{"formula": "Ag2Al3Cu", "sg": "Pm", "xc": "HSE06 hybrid DFT", "incompressibility [GPa]": 94}
{"formula": "InS2Sc", "sg": "R-3m", "xc": "PET-OMAD-S (machine-learned potential)", "mean atomic volume [Å³/atom]": 21.6}
{"formula": "ordered Ge0.25Si0.75", "sg": "Pmmn", "xc": "Tersoff (force field)", "mean atomic volume [Å³/atom]": 20.6}
{"formula": "Cu3Sn4", "sg": "C2/m", "xc": "DFT (PBEsol)", "average DOS within approximately ±0.2 eV of the Fermi level [states/eV per atom]": 0.387, "G_Hill [GPa]": 26.94, "E_VRH [GPa]": 72.96, "Hill-averaged Poisson ratio": 0.354, "polycrystalline P-wave velocity [km s⁻¹]": 3.857, "transverse sound velocity vt of the polycrystalline aggregate [km s⁻¹]": 1.833}
{"formula": "Br6GaRh", "sg": "C2", "xc": "N12", "remark": "doubtful: it includes the strain energy of another functional's geometry", "heat of formation [eV atom⁻¹]": -0.61}
{"formula": "moncheite (platinum ditelluride)", "xc": "HISS", "mean atomic volume [Å³/atom]": 25.8, "measured": "volume = 24.43 Å³/atom (diffraction)"}
{"formula": "pyrite-type magnesium peroxide", "case": "biaxially strained by -4.5% in the (001) plane", "xc": "PBEsol+D3", "mean atomic volume [Å³/atom]": 8.9}
{"formula": "Mg2RuGa3", "sg": "R-3m", "case": "-3% biaxial strain in the (0001) plane, other dimensions held", "xc": "r2SCAN+D3(BJ)+SOC", "calculated energy gap [eV]": 0.00}
{"formula": "zircon-type hafnium orthosilicate", "case": "biaxially strained by -2% in the (110) plane", "xc": "HSE06 hybrid DFT", "mean atomic volume [Å³/atom]": 10.6, "measured": "unstrained HfSiO4 (I41/amd): volume = 10.73 Å³/atom (diffraction)"}
{"formula": "orthorhombic magnesium silicon nitride", "sg": "Pna21", "case": "biaxially strained by +0.75% in the (100) plane", "xc": "DFT (PBEsol)", "static relative permittivity": 9.0, "measured": "unstrained MgSiN2 (Pna21): static permittivity = 10 (powder)"}
{"formula": "ordered Si0.5Ge2.5P4", "sg": "Cc", "xc": "r2SCAN meta-GGA", "mean P-site bond distance (CN = 3) [Å]": 2.333}
{"formula": "Ta5NbC3", "sg": "P3m1", "xc": "r2SCAN meta-GGA", "average DOS within approximately ±0.2 eV of the Fermi level [states/eV per atom]": 0.239}
{"formula": "ordered Cs0.5K0.5Br", "sg": "Fm-3m", "xc": "PET-OMat-S+D3(BJ) (machine-learned potential)", "heat of formation [eV atom⁻¹]": -1.97}
{"formula": "CuNZr3", "sg": "Pmmm", "xc": "MACE-MPA-0 (machine-learned potential)", "lowest optical phonon frequency at Γ (imaginary shown as negative) [cm^-1]": 58.41}
{"formula": "AlCuNb4", "sg": "I422", "xc": "SCAN+rVV10", "mean atomic volume [Å³/atom]": 16.4}
{"formula": "Cd2Zn2STe3", "sg": "Pmm2", "xc": "Stillinger-Weber (force field)", "lowest optical phonon frequency at Γ (imaginary shown as negative) [cm^-1]": 52.65}